{"formula": "cuprite-type Ag2O", "case": "-1.6% biaxial strain in the (001) plane", "xc": "MACE-MPA-0+D3(BJ) (machine-learned potential)", "lowest zone-centre optic mode frequency (negative when imaginary) [cm^-1]": 24.48}
{"formula": "hexagonal MoP", "sg": "P63/mmc, #194", "xc": "revTPSS", "density of states within about 0.4 eV of the Fermi energy [states/eV per atom]": 0.435}
{"formula": "Ge2Si", "sg": "Imma", "case": "+1.5% shear strain between [001] and [100]", "xc": "HSE06@PBE", "theoretical minimum direct band gap [eV]": 0.933}
{"formula": "orthorhombic VNb2Si6", "sg": "C222, #21", "xc": "r2SCAN", "formation enthalpy [eV/atom]": -0.5}
{"formula": "tetragonal AlGa2As3", "sg": "I-4m2, #119", "xc": "PBE", "V/N [Å^3/atom]": 24}
{"formula": "trigonal Cd3S2Se", "sg": "P-3m1, #164", "case": "+1.5% biaxial strain in the (10-10) plane", "xc": "PBEsol", "lattice constant c [Å]": 9.657, "mass density [g/cm3]": 6.350, "nearest-neighbor distance averaged over all atoms [Å]": 2.719, "minimum first-shell coordination distance d_min of Se [Å]": 2.794, "maximum distance from Se to its first-shell neighbors [Å]": 2.817, "relative change in the (10-10) interplanar spacing [%]": -1.443}
{"formula": "trigonal BiAuSe2", "sg": "P3m1, #156", "case": "at 4 GPa", "xc": "PBEsol", "density of states within about 0.2 eV of the Fermi energy [states/eV per atom]": 0.351}
{"formula": "cubic FeCrLa2O6", "sg": "Fm-3m, #225", "xc": "PET-OMat-S (machine-learned potential)", "remark": "not the ground state", "Voigt–Reuss–Hill shear modulus [GPa]": 87.15, "Hill Young's modulus EH [GPa]": 165.4, "C11 [GPa]": 192.5, "C12 [GPa]": -21.27, "C44 [GPa]": 76.00, "Poisson's ratio from the Hill-averaged bulk and shear moduli": -0.051}
{"formula": "GaAlN2", "sg": "R3m", "xc": "PBE0@PBE", "theoretical band gap Eg [eV]": 4.7}
{"formula": "hexagonal Al4Ag", "sg": "P-6m2, #187", "case": "-1% biaxial strain in the (11-20) plane", "xc": "EAM (force field)", "remark": "doubtful: it relaxed to a cell whose proportions differ from the given one's by over 8%", "strain energy Es [meV atom⁻¹]": 1.483, "average in-plane stress (tensile positive) [GPa]": -1.414}
{"formula": "tetragonal Cu3Te2", "sg": "P4mm, #99", "case": "+3% biaxial strain in the (001) plane", "xc": "PBEsol", "unit cell dimension a [Å]": 4.114, "lattice constant c [Å]": 5.739, "mass density [g/cm3]": 7.623, "nearest-neighbor distance averaged over all atoms [Å]": 2.602, "minimum first-shell coordination distance d_min of Cu [Å]": 2.576, "maximum distance from Cu to its first-shell neighbors [Å]": 2.914}
{"formula": "Fe2Ni5", "sg": "C2/m", "case": "+4.5% biaxial strain in the (001) plane", "xc": "PBE", "density of states within about 0.2 eV of the Fermi energy [states/eV per atom]": 1.084, "spin polarization ratio near the Fermi energy [%]": -69.37, "maximum atom-resolved spin moment [μ_B]": 2.817}
{"formula": "trigonal Ga2InScO6", "sg": "P3m1, #156", "case": "+0.5% biaxial strain in the (0001) plane", "xc": "PBEsol", "unit cell dimension a [Å]": 3.331, "lattice constant c [Å]": 12.11, "mass density [g/cm3]": 5.638, "nearest-neighbor distance averaged over all atoms [Å]": 2.018, "minimum first-shell coordination distance d_min of Sc [Å]": 1.923, "maximum distance from Sc to its first-shell neighbors [Å]": 2.130}
{"formula": "rock-salt RbH", "case": "-3% biaxial strain in the (001) plane", "xc": "PBEsol", "average electron effective mass [m_e]": 0.45}
{"formula": "orthorhombic Ti2ZrHfO8", "sg": "C222, #21", "case": "+1% biaxial strain in the (100) plane", "xc": "r2SCAN", "remark": "doubtful", "orientationally averaged effective hole mass (harmonic average) [m_e]": 2.853}
{"formula": "Mn6InSb", "sg": "P-6m2", "case": "spins ferromagnetic", "xc": "PW91", "density of states within about 0.2 eV of the Fermi energy [states/eV per atom]": 0.859, "spin polarization ratio near the Fermi energy [%]": -3.01, "maximum atom-resolved spin moment [μ_B]": 1.727}
{"formula": "zinc-blende AlAs", "sg": "F-43m", "case": "+2.4% uniaxial strain along [001], other dimensions held", "measured": "unstrained AlAs (zincblende, F-43m): static permittivity 10.1 (298 K)", "xc": "PBE", "static dielectric constant κ": 12}
{"formula": "GeSc2SeTe3", "case": "two-dimensional structure", "xc": "PBEsol", "remark": "doubtful", "E_vac − EF [eV]": 4.7}
{"formula": "HfSSe", "case": "two-dimensional structure, +2.4% biaxial strain in its plane", "xc": "HSE06@PBE", "remark": "doubtful", "ionization energy [eV]": 6.5}
{"formula": "orthorhombic BeBr2", "sg": "Ibam, #72", "case": "+3% uniaxial strain along [001], other dimensions held", "xc": "PBE+D3(BJ)", "lowest zone-centre optic mode frequency (negative when imaginary) [cm^-1]": 49.16, "ε∞ (isotropic average)": 3.058, "directionally averaged long-wavelength refractive index": 1.749}
{"formula": "orthorhombic Au2Pd2Pt3Ni", "sg": "Fmm2, #42", "case": "+2.25% biaxial strain in the (010) plane", "xc": "PBE", "remark": "doubtful", "strain energy Es [meV atom⁻¹]": 14.37}
{"formula": "trigonal TaTiN2", "sg": "P3m1, #156", "case": "+2.4% biaxial strain in the (0001) plane, other dimensions held", "xc": "r2SCAN", "density of states within about 0.2 eV of the Fermi energy [states/eV per atom]": 0.673, "⟨vF⟩ [10⁵ m/s]": 2.845, "strain energy Es [meV atom⁻¹]": 19.48, "average in-plane stress (tensile positive) [GPa]": 10.21}
{"formula": "cubic PbCsBr3", "case": "+0.75% shear strain between [001] and [110]", "xc": "LAK", "theoretical band gap Eg [eV]": 2.4}
{"formula": "Cs2O", "sg": "R-3m", "case": "+4.5% shear strain between [0001] and [1-100]", "xc": "PBE+D3", "strain energy Es [meV atom⁻¹]": 0.519, "shear component of the stress tensor [GPa]": 0.108}
{"formula": "trigonal GeSi7C8", "sg": "P3m1, #156", "xc": "PBE", "K0 [GPa]": 208}
{"formula": "bcc Sn", "sg": "Im-3m", "measured": "Sn (I41/amd): volume 27.05 Å³/atom (diffraction)", "xc": "PBEsol", "V/N [Å^3/atom]": 26}
{"formula": "orthorhombic SnAl4Mn", "sg": "C2221, #20", "xc": "PBE", "V/N [Å^3/atom]": 17}
{"formula": "eta2-CuAl", "case": "started as C2/m", "measured": "formation enthalpy -9.8 kcal/mol (298 K)", "xc": "PBEsol", "formation enthalpy [eV/atom]": -0.2}
{"formula": "trigonal GeSiC2", "sg": "P3m1, #156", "case": "+3.6% biaxial strain in the (11-20) plane, other dimensions held", "xc": "HSE06", "theoretical minimum direct band gap [eV]": 4.219}
{"formula": "monoclinic LuYLa2O6", "sg": "Pm, #6", "case": "+1.6% biaxial strain in the (100) plane", "xc": "PBE", "remark": "doubtful", "orientationally averaged effective hole mass (harmonic average) [m_e]": 3.735}
{"formula": "beta-CsCl", "measured": "CsCl (Pm-3m): highest zone-centre phonon 101 cm⁻¹ (film, far-infrared transmission)", "xc": "PBE", "remark": "without LO-TO splitting", "highest Γ-point phonon frequency [cm^-1]": 88}
{"formula": "monoclinic Al2Ga2SbAs3", "sg": "Cm, #8", "xc": "PBE", "average electron effective mass [m_e]": 0.05}